trigonal AlSrGeH [P3m1], +2% (10-10) biaxial strain, out-of-plane dimension fixed
functional: r2SCAN
remark: doubtful: the cell may not be fully relaxed; without LO-TO splitting
top optical phonon: 1295 cm⁻¹
measured: unstrained AlSrGeH (P3m1): highest zone-centre phonon = 1220 cm⁻¹ (powder, FT-IR absorption in a KBr pellet)